{"formula": "sodium sulphate-V", "xc": "PBEsol", "electronic contribution to the dielectric constant": 2.28}
{"formula": "rock-salt cesium fluoride", "case": "on the r2SCAN+rVV10 structure", "experimental value": "electronic permittivity = 2.2", "xc": "r²SCAN", "electronic contribution to the dielectric constant": 2.31}
{"formula": "Ag6Mo10O33", "sg": "P-1", "xc": "PBE0", "remark": "it relaxed far from the starting structure", "electronic contribution to the dielectric constant": 3.91}
{"formula": "KVO3 (potassium metavanadate)", "sg": "Pbcm, no. 57", "xc": "revPBE+D3", "electronic contribution to the dielectric constant": 3.25}
{"formula": "wurtzite zinc sulphide", "sg": "P6_3mc, no. 186", "experimental value": "ZnS (phase not stated): electronic permittivity = 5.07 (square of refractive index, labelled sodium D line)", "xc": "r²SCANh", "electronic contribution to the dielectric constant": 5.15}
{"formula": "orthoferrite TbFeO3", "experimental value": "electronic permittivity = 4.82 (orthorhombic perovskite, single crystal, along a, 300 K, infrared reflectivity fit)", "xc": "B3LYP", "electronic contribution to the dielectric constant": 5.32}
{"formula": "monazite lanthanum orthophosphate", "case": "on the r2SCAN+rVV10 structure", "xc": "r²SCAN", "electronic contribution to the dielectric constant": 3.36}
{"formula": "LiMgVO4", "sg": "Cmcm", "xc": "revPBE", "electronic contribution to the dielectric constant": 3.51}
{"formula": "cubic cadmium indium sulfide", "experimental value": "electronic permittivity = 6.5", "xc": "PBEsol", "electronic contribution to the dielectric constant": 7.37}
{"formula": "BaZnF4 (barium zinc fluoride)", "sg": "Cmc2_1, no. 36", "xc": "r²SCAN", "electronic contribution to the dielectric constant": 2.41}
{"formula": "alpha-sodium molybdate", "case": "on the r2SCAN+D4 structure", "xc": "r²SCAN", "electronic contribution to the dielectric constant": 2.82}
{"formula": "Mo2Bi2O9", "sg": "P2_1/c, no. 14", "xc": "PBEsol", "electronic contribution to the dielectric constant": 5.52}
{"formula": "rock-salt silver(I) bromide", "experimental value": "electronic permittivity = 4.5", "xc": "revPBE+D3", "electronic contribution to the dielectric constant": 6.02}
{"formula": "ZrSe3 (zirconium triselenide)", "sg": "P2_1/m, no. 11", "xc": "RPBE", "electronic contribution to the dielectric constant": 7.39}
{"formula": "LiCuVO4 (lithium copper vanadate)", "sg": "Imma, no. 74", "xc": "HSE06", "electronic contribution to the dielectric constant": 4.12}
{"formula": "TbMnO3", "sg": "Pnma", "case": "on the r2SCAN+rVV10 structure", "experimental value": "electronic permittivity = 5.73 (orthorhombic distorted perovskite, single crystal, along c, infrared reflectivity)", "xc": "HSE06", "remark": "on the structure from r²SCAN+rVV10", "electronic contribution to the dielectric constant": 4.95}
{"formula": "BN", "sg": "F-43m", "experimental value": "electronic permittivity = 4.5 (cubic, 300 K)", "xc": "r²SCAN0", "electronic contribution to the dielectric constant": 4.30}
{"formula": "danburite (CaSi2B2O8)", "xc": "HSE06+D3", "electronic contribution to the dielectric constant": 2.64}
{"formula": "lead chlorapatite (Pb5(PO4)3Cl)", "xc": "PBE+D3", "electronic contribution to the dielectric constant": 4.39}
{"formula": "Bi3FeMo2O12 (bismuth iron molybdate)", "sg": "C2/c, no. 15", "case": "on the r2SCAN structure", "xc": "HSE06", "remark": "on the structure from r²SCAN", "electronic contribution to the dielectric constant": 5.10}
{"formula": "Ga2BaSi2O8", "sg": "C2/c, no. 15", "xc": "PBEsol", "electronic contribution to the dielectric constant": 2.89}
{"formula": "chalcopyrite zinc silicon arsenide", "experimental value": "electronic permittivity = 10.308 (in the basal plane)", "xc": "r²SCAN", "electronic contribution to the dielectric constant": 11.0}
{"formula": "orthorhombic CuGeO3", "sg": "Pmma", "case": "on the r2SCAN+rVV10 structure", "experimental value": "electronic permittivity = 3 (along y, axis labelled y in source)", "xc": "r²SCAN+rVV10 with independent particles and r²SCAN+rVV10's gap", "electronic contribution to the dielectric constant": 4.26}
{"formula": "cubic perovskite barium tin oxide", "experimental value": "electronic permittivity = 3.39 (cubic perovskite, single crystal)", "xc": "HSEsol", "electronic contribution to the dielectric constant": 4.09}
{"formula": "orthorhombic perovskite barium zirconium sulfide", "xc": "LDA", "electronic contribution to the dielectric constant": 10.6}
{"formula": "Ti4CdCu3O12", "sg": "Im-3, no. 204", "xc": "PBE+D3", "electronic contribution to the dielectric constant": 10.7}
{"formula": "rock-salt KBr", "sg": "Fm-3m", "experimental value": "electronic permittivity = 2.36 (298 K)", "xc": "PBE0", "electronic contribution to the dielectric constant": 2.39}
{"formula": "wurtzite CdS", "sg": "P63mc", "experimental value": "electronic permittivity = 5.2", "xc": "revPBE+D3", "electronic contribution to the dielectric constant": 5.82}
{"formula": "rock-salt potassium iodide", "case": "on the r2SCAN+D4 structure", "experimental value": "electronic permittivity = 2.62 (square of refractive index)", "xc": "r²SCAN", "electronic contribution to the dielectric constant": 2.75}
{"formula": "α-germanium monoselenide", "xc": "PBEsol", "electronic contribution to the dielectric constant": 20.9}
{"formula": "cubic zinc telluride", "case": "on the r2SCAN+rVV10 structure", "experimental value": "electronic permittivity = 7.3 (zincblende)", "xc": "r²SCAN+rVV10 with independent particles and G0W0's gap", "electronic contribution to the dielectric constant": 7.08}
{"formula": "CuBaB2O5", "sg": "C2, no. 5", "xc": "RPBE", "electronic contribution to the dielectric constant": 3.84}